- KAsS2 in C2/c: rev-vdW-DF2 V/N 27.7 Å3/atom
- Ti6RuRh in Pm-3: DFT-r2SCAN V/N 15.7 Å3/atom
- ruthenium rhodium antimonide (RuRhSb2) in Pmc21: r2SCAN+rVV10 V/N 18.3 Å3/atom
- RbCd(NO2)3 in R3: DFT-r2SCAN V/N 14.0 Å3/atom [expt.: volume = 14.11 Å³/atom (diffraction)]
- molybdenum selenide (MoSe2) in C2/m: r2SCAN+rVV10 V/N 21.1 Å3/atom
- magnesium chromium molybdenum oxide (MgCrMoO4) in P-4m2: r2SCAN+U V/N 11.2 Å3/atom
- lithium calcium lutetium selenide (LiCa2LuSe4) in Cmmm: r2SCAN+rVV10 V/N 24.2 Å3/atom
- technetium hydride (TcH2) in P63mc: DFT-r2SCAN V/N 6.7 Å3/atom
- mercury indium aluminum sulfide (HgInAlS4) in I-4: DFT-r2SCAN V/N 24.8 Å3/atom
- thallium silver selenide (TlAgSe) in Pnma: r2SCAN+rVV10 V/N 24.1 Å3/atom [expt.: volume = 25.11 Å³/atom (diffraction)]
- SnICl in Pca21: rev-vdW-DF2 V/N 32.1 Å3/atom
- francium lanthanum oxide (FrLaO2) in P4/nmm: DFT-HSE06 V/N 25.2 Å3/atom
- HfGa5Al2B4 in P-3m1: DFT-PBEsol V/N 13.4 Å3/atom
- rock-salt YP in Fm-3m: DFT-r2SCAN V/N 22.9 Å3/atom [expt.: volume = 22.57 Å³/atom (diffraction)]
- barium nickel phosphide (BaNi2P4) in I4/mmm: DFT-PBEsol V/N 17.2 Å3/atom
- Ti-Fe-Sn compound TiFeSn in F-43m: DFT-r2SCAN V/N 18.8 Å3/atom [expt.: volume = 21.14 Å³/atom (diffraction)]